Calculated properties

With r²SCAN+rVV10, we obtain for hexagonal CsCdCl3 (No. 194) an E_form of -1.86 eV atom⁻¹. Experimentally, CsCdCl3 (P63/mmc) has a formation enthalpy of -873 kJ/mol (6-layer polytype, powder, 298.1 K, solution calorimetry).
Calculations on N-phase NaNbO3 with DFT-HSE06 yield a calculated E_g of 4.30 eV. When NaNbO3 (Pbcm) is measured, the band gap is 3.26 eV.